First-principles data

Within PBEsol, the (10-10) face of TaSiC2 (P63mc, #186) (slab thickness = 13.9 Å) is found to have a computed band gap of 0.0 eV.
WMoS4 (Pmma) was studied in LAK, where its computed band gap equals 0.9 eV. Experimentally, WMoS4 (alloy, P63/mmc) has a band gap of 1.4 eV (photoluminescence at ambient conditions).
anatase-type ZrO2 (I41/amd) was studied in PBE, where its computed band gap equals 4.0 eV. Measurements on ZrO2 (phase not stated) find a band gap of 5.7 eV (approximate).
Within PBEsol, a (010) film of Cu2Al3 (about 9 Å thick ({331} on the underlying cubic axes), with Sn for the outermost Al) is found to have a computed band gap of 0.0 eV.